DFT results

According to MACE-MPA-0 (machine-learned potential), monoclinic Sn2NiPdAg4 [Pm] (+2% biaxial strain in the (001) plane) has a volume of 18.1 Å³/atom.
According to r2SCAN, Hf2SiGe [Pmmm] has a density of states within about 0.2 eV of the Fermi level of 0.388 states/eV per atom.
According to rSCAN, olivine LiFeAsO4 [Pnma] (remark: not the ground state) has a largest spin moment on one atom of 3.659 μB.
According to vdW-DF2, orthorhombic Ni2Sr3O5 [Immm] (+1.2% biaxial strain in the (100) plane) has a density of states within about 0.2 eV of the Fermi level of 0.501 states/eV per atom, a spin polarisation near the Fermi level of -61.78 %, a largest spin moment on one atom of 0.498 μB, an energy relative to the unstrained cell of 3.592 meV/atom and a mean in-plane stress, positive in tension of 2.568 GPa.
According to PBE, orthorhombic In4Ni2Ho5 [Pbam] has a volume of 23.2 Å³/atom.
At the PET-OMAD-S (machine-learned potential) level, trigonal GaIn3N3As [P3m1] (+3% shear strain between [0001] and [11-20]) shows a lowest optical phonon at the zone centre (negative if imaginary) of 41.28 cm⁻¹.
According to PBEsol, tetragonal LiBSiS4 [I-4] has a hole mass (harmonic mean over directions) of 0.605 m_e, a shear modulus (Hill average) of 24.99 GPa, a Young's modulus (Hill average) of 63.94 GPa, an elastic constant C11 of 82.69 GPa and an elastic constant C12 of 17.64 GPa.
According to PBEsol, hexagonal NbNaSe2 [P63/mmc] has a volume of 20.0 Å³/atom. In experiments on it, the volume is 20.10 Å³/atom (diffraction).
At the PBE level, tetragonal TaAs [I41md] shows a volume of 17.6 Å³/atom.
At the r2SCAN+D3(BJ) level, triclinic GeSiN2O [P1] (P1 order with 64% unlike pairs) (remark: doubtful: it includes the strain energy of another functional's geometry) shows an energy relative to the Cm order of 3.399 meV/atom.
At the PBE level, orthorhombic ordered AlP0.5As0.25Sb0.25 [Pmm2] (at 3 GPa) shows a hole mass (harmonic mean over directions) of 0.361 m_e.
According to PBE, tetragonal HfSmSi [I4/mmm] (at 4 GPa) has a lattice constant a of 4.135 Å, a lattice constant c of 15.86 Å, a density of 8.743 g/cm³, a mean distance to the nearest neighbour of 2.898 Å, a shortest distance from Si to its first shell of neighbours of 2.807 Å and a longest distance from Si to its first shell of neighbours of 3.164 Å.